Calculated properties

Gd₂HfO₅ [No. 15], at 600 K
functional: r²SCAN
phononic part of the thermal conductivity for heat flow along the crystallographic a axis: 1.4 W/m-K
lattice thermal conductivity κ_l in the b direction: 1.4 W/m-K
lattice thermal conductivity κ_l in the c direction: 1.2 W/m-K

Ba₃MgUS₆ [No. 167], at 600 K
functional: r²SCAN+rVV10
lattice thermal conductivity (k_L): 1.1 W/m-K
isotopically pure κ_ph: 1.1 W/m-K
κ_L at 100 nm grain size: 0.92 W/m-K
lattice thermal diffusivity (D_lat): 0.72 mm²/s
isochoric volumetric heat capacity: 1.56 MJ/(m³ K)
anharmonic phonon linewidth as a percentage of phonon frequency (weighted by heat capacity): 5.3

Sr₅Se₄S [No. 139], at 300 K
functional: r²SCAN+rVV10
phononic part of the thermal conductivity for heat flow along the crystallographic a axis: 12 W/m-K
lattice thermal conductivity κ_l in the b direction: 12 W/m-K
lattice thermal conductivity κ_l in the c direction: 7.6 W/m-K

Ca₃AlP₃ [No. 64], at 300 K
functional: r²SCAN
phononic part of the thermal conductivity for heat flow along the crystallographic a axis: 2.7 W/m-K
lattice thermal conductivity κ_l in the b direction: 2.7 W/m-K
lattice thermal conductivity κ_l in the c direction: 3.4 W/m-K

CaAl2P2 [P63/mmc], at 300 K
functional: r²SCAN
lattice thermal conductivity (k_L): 16 W/m-K
isotopically pure κ_ph: 17 W/m-K
κ_L at 100 nm grain size: 10 W/m-K
lattice thermal diffusivity (D_lat): 9.6 mm²/s
isochoric volumetric heat capacity: 1.69 MJ/(m³ K)
anharmonic phonon linewidth as a percentage of phonon frequency (weighted by heat capacity): 0.65

Nb₂PdSe₂S₄ [No. 12], at 300 K
functional: r²SCAN+rVV10
lattice thermal conductivity (k_L): 16 W/m-K
isotopically pure κ_ph: 16 W/m-K
κ_L at 100 nm grain size: 8.2 W/m-K
lattice thermal diffusivity (D_lat): 8.5 mm²/s
isochoric volumetric heat capacity: 1.83 MJ/(m³ K)
anharmonic phonon linewidth as a percentage of phonon frequency (weighted by heat capacity): 0.86

Sr₂MgSb₂ [No. 36], at 300 K
functional: r²SCAN+rVV10
phononic part of the thermal conductivity for heat flow along the crystallographic a axis: 2.6 W/m-K
lattice thermal conductivity κ_l in the b direction: 1.6 W/m-K
lattice thermal conductivity κ_l in the c direction: 2.0 W/m-K

SrCa4O5 [C2/m], at 300 K
functional: r²SCAN
lattice thermal conductivity (k_L): 7.7 W/m-K
isotopically pure κ_ph: 7.7 W/m-K
κ_L at 100 nm grain size: 5.2 W/m-K
lattice thermal diffusivity (D_lat): 3.1 mm²/s
isochoric volumetric heat capacity: 2.45 MJ/(m³ K)
anharmonic phonon linewidth as a percentage of phonon frequency (weighted by heat capacity): 1.9

Ba₂GaSnP [No. 11], at 300 K
functional: r²SCAN+rVV10
lattice thermal conductivity (k_L): 2.3 W/m-K
isotopically pure κ_ph: 2.4 W/m-K
κ_L at 100 nm grain size: 1.6 W/m-K
lattice thermal diffusivity (D_lat): 2.0 mm²/s
isochoric volumetric heat capacity: 1.16 MJ/(m³ K)
anharmonic phonon linewidth as a percentage of phonon frequency (weighted by heat capacity): 1.3

Al₃CrS₆ [No. 146], at 600 K
functional: r²SCAN
lattice thermal conductivity (k_L): 3.5 W/m-K
isotopically pure κ_ph: 3.5 W/m-K
κ_L at 100 nm grain size: 2.9 W/m-K
lattice thermal diffusivity (D_lat): 1.6 mm²/s
isochoric volumetric heat capacity: 2.26 MJ/(m³ K)
anharmonic phonon linewidth as a percentage of phonon frequency (weighted by heat capacity): 3.2

TiS [P-6m2], at 300 K
functional: r²SCAN
remark: metallic, and in good metals electrons carry most of the heat; the lattice part leaves out scattering by electrons, so may be too high
lattice thermal conductivity (k_L): 65 W/m-K
isotopically pure κ_ph: 79 W/m-K
κ_L at 100 nm grain size: 36 W/m-K
lattice thermal diffusivity (D_lat): 27 mm²/s
isochoric volumetric heat capacity: 2.38 MJ/(m³ K)
anharmonic phonon linewidth as a percentage of phonon frequency (weighted by heat capacity): 0.21
experiment: TiS (α): thermal conductivity = 4.81 W/(m K)

SrSnIrO₆ [No. 163], at 300 K
functional: r²SCAN
lattice thermal conductivity (k_L): 5.5 W/m-K
isotopically pure κ_ph: 5.5 W/m-K
κ_L at 100 nm grain size: 3.8 W/m-K
lattice thermal diffusivity (D_lat): 2.5 mm²/s
isochoric volumetric heat capacity: 2.18 MJ/(m³ K)
anharmonic phonon linewidth as a percentage of phonon frequency (weighted by heat capacity): 1.4

BaSr₃Ge₂ [No. 26], at 600 K
functional: r²SCAN
lattice thermal conductivity (k_L): 0.54 W/m-K
isotopically pure κ_ph: 0.54 W/m-K
κ_L at 100 nm grain size: 0.50 W/m-K
lattice thermal diffusivity (D_lat): 0.46 mm²/s
isochoric volumetric heat capacity: 1.17 MJ/(m³ K)
anharmonic phonon linewidth as a percentage of phonon frequency (weighted by heat capacity): 6.4

La2Al2GeS8 [Cmc21], at 300 K
functional: r²SCAN
phononic part of the thermal conductivity for heat flow along the crystallographic a axis: 2.2 W/m-K
lattice thermal conductivity κ_l in the b direction: 2.2 W/m-K
lattice thermal conductivity κ_l in the c direction: 1.4 W/m-K

CaLa2Te4 [I-42d], at 300 K
functional: r²SCAN+rVV10
phononic part of the thermal conductivity for heat flow along the crystallographic a axis: 0.97 W/m-K
lattice thermal conductivity κ_l in the b direction: 0.97 W/m-K
lattice thermal conductivity κ_l in the c direction: 1.0 W/m-K

Sr₂VN₃ [No. 15], at 300 K
functional: r²SCAN
lattice thermal conductivity (k_L): 1.8 W/m-K
isotopically pure κ_ph: 1.8 W/m-K
κ_L at 100 nm grain size: 1.6 W/m-K
lattice thermal diffusivity (D_lat): 0.88 mm²/s
isochoric volumetric heat capacity: 2.03 MJ/(m³ K)
anharmonic phonon linewidth as a percentage of phonon frequency (weighted by heat capacity): 3.2

RbNa₂AuO₂ [No. 58], at 300 K
functional: r²SCAN
lattice thermal conductivity (k_L): 2.0 W/m-K
isotopically pure κ_ph: 2.0 W/m-K
κ_L at 100 nm grain size: 1.5 W/m-K
lattice thermal diffusivity (D_lat): 0.99 mm²/s
isochoric volumetric heat capacity: 1.97 MJ/(m³ K)
anharmonic phonon linewidth as a percentage of phonon frequency (weighted by heat capacity): 3.8

IrAsTe [No. 198], at 300 K
functional: r²SCAN
lattice thermal conductivity (k_L): 20 W/m-K
isotopically pure κ_ph: 21 W/m-K
κ_L at 100 nm grain size: 9.4 W/m-K
lattice thermal diffusivity (D_lat): 10 mm²/s
isochoric volumetric heat capacity: 1.95 MJ/(m³ K)
anharmonic phonon linewidth as a percentage of phonon frequency (weighted by heat capacity): 0.21

CaRu₂O₆ [No. 62], at 300 K
functional: r²SCAN
lattice thermal conductivity (k_L): 7.3 W/m-K
isotopically pure κ_ph: 7.5 W/m-K
κ_L at 100 nm grain size: 5.1 W/m-K
lattice thermal diffusivity (D_lat): 2.7 mm²/s
isochoric volumetric heat capacity: 2.72 MJ/(m³ K)
anharmonic phonon linewidth as a percentage of phonon frequency (weighted by heat capacity): 1.4

Y₂Ti₂O₇ [No. 12], at 300 K
functional: r²SCAN
phononic part of the thermal conductivity for heat flow along the crystallographic a axis: 3.6 W/m-K
lattice thermal conductivity κ_l in the b direction: 3.6 W/m-K
lattice thermal conductivity κ_l in the c direction: 3.7 W/m-K
experiment: Y2Ti2O7 (Fd-3m): thermal conductivity = 2.8 W/(m K) (single crystal, 295 K)

Ba₂Bi₂O₅ [No. 14], at 300 K
functional: r²SCAN
phononic part of the thermal conductivity for heat flow along the crystallographic a axis: 1.4 W/m-K
lattice thermal conductivity κ_l in the b direction: 1.3 W/m-K
lattice thermal conductivity κ_l in the c direction: 1.4 W/m-K

Cd₄TeSe₂S [No. 121], at 300 K
functional: r²SCAN+rVV10
lattice thermal conductivity (k_L): 4.1 W/m-K
isotopically pure κ_ph: 4.1 W/m-K
κ_L at 100 nm grain size: 1.9 W/m-K
lattice thermal diffusivity (D_lat): 3.0 mm²/s
isochoric volumetric heat capacity: 1.37 MJ/(m³ K)
anharmonic phonon linewidth as a percentage of phonon frequency (weighted by heat capacity): 2.6

YBO₃ [No. 2], at 600 K
functional: r²SCAN
lattice thermal conductivity (k_L): 2.0 W/m-K
isotopically pure κ_ph: 2.1 W/m-K
κ_L at 100 nm grain size: 1.9 W/m-K
lattice thermal diffusivity (D_lat): 0.65 mm²/s
isochoric volumetric heat capacity: 3.17 MJ/(m³ K)
anharmonic phonon linewidth as a percentage of phonon frequency (weighted by heat capacity): 5.0

beta-Tm₂Si₂O₇, at 600 K
functional: r²SCAN
lattice thermal conductivity (k_L): 4.3 W/m-K
isotopically pure κ_ph: 4.3 W/m-K
κ_L at 100 nm grain size: 3.1 W/m-K
lattice thermal diffusivity (D_lat): 1.5 mm²/s
isochoric volumetric heat capacity: 2.91 MJ/(m³ K)
anharmonic phonon linewidth as a percentage of phonon frequency (weighted by heat capacity): 3.8

ZrTeO₅ [No. 15], at 300 K
functional: r²SCAN
phononic part of the thermal conductivity for heat flow along the crystallographic a axis: 20 W/m-K
lattice thermal conductivity κ_l in the b direction: 11 W/m-K
lattice thermal conductivity κ_l in the c direction: 10 W/m-K

Ba₃SbBO₃ [No. 194], at 300 K
functional: r²SCAN+rVV10
lattice thermal conductivity (k_L): 2.1 W/m-K
isotopically pure κ_ph: 2.1 W/m-K
κ_L at 100 nm grain size: 1.5 W/m-K
lattice thermal diffusivity (D_lat): 1.5 mm²/s
isochoric volumetric heat capacity: 1.36 MJ/(m³ K)
anharmonic phonon linewidth as a percentage of phonon frequency (weighted by heat capacity): 3.0

Mn5CrO8 [C2/m], at 300 K
functional: r²SCAN+U
lattice thermal conductivity (k_L): 13 W/m-K
isotopically pure κ_ph: 13 W/m-K
κ_L at 100 nm grain size: 7.5 W/m-K
lattice thermal diffusivity (D_lat): 4.4 mm²/s
isochoric volumetric heat capacity: 2.86 MJ/(m³ K)
anharmonic phonon linewidth as a percentage of phonon frequency (weighted by heat capacity): 1.5

Sc2Te5O13 [P-1], at 300 K
functional: r²SCAN+rVV10
phononic part of the thermal conductivity for heat flow along the crystallographic a axis: 2.7 W/m-K
lattice thermal conductivity κ_l in the b direction: 2.0 W/m-K
lattice thermal conductivity κ_l in the c direction: 1.7 W/m-K

Ba2ZnHfS5 [Cmc21], at 300 K
functional: r²SCAN+rVV10
lattice thermal conductivity (k_L): 1.8 W/m-K
isotopically pure κ_ph: 1.8 W/m-K
κ_L at 100 nm grain size: 1.3 W/m-K
lattice thermal diffusivity (D_lat): 1.2 mm²/s
isochoric volumetric heat capacity: 1.57 MJ/(m³ K)
anharmonic phonon linewidth as a percentage of phonon frequency (weighted by heat capacity): 3.1

RbGdSe₂ [No. 166], at 300 K
functional: r²SCAN+rVV10
lattice thermal conductivity (k_L): 3.4 W/m-K
isotopically pure κ_ph: 3.5 W/m-K
κ_L at 100 nm grain size: 2.7 W/m-K
lattice thermal diffusivity (D_lat): 2.6 mm²/s
isochoric volumetric heat capacity: 1.31 MJ/(m³ K)
anharmonic phonon linewidth as a percentage of phonon frequency (weighted by heat capacity): 1.1

O3-NaCrO2 [R-3m], at 300 K
functional: r²SCAN+U
phononic part of the thermal conductivity for heat flow along the crystallographic a axis: 32 W/m-K
lattice thermal conductivity κ_l in the b direction: 32 W/m-K
lattice thermal conductivity κ_l in the c direction: 11 W/m-K

Sb₂S₃ [No. 14], at 600 K
functional: r²SCAN+rVV10
lattice thermal conductivity (k_L): 0.94 W/m-K
isotopically pure κ_ph: 0.95 W/m-K
κ_L at 100 nm grain size: 0.81 W/m-K
lattice thermal diffusivity (D_lat): 0.60 mm²/s
isochoric volumetric heat capacity: 1.56 MJ/(m³ K)
anharmonic phonon linewidth as a percentage of phonon frequency (weighted by heat capacity): 4.2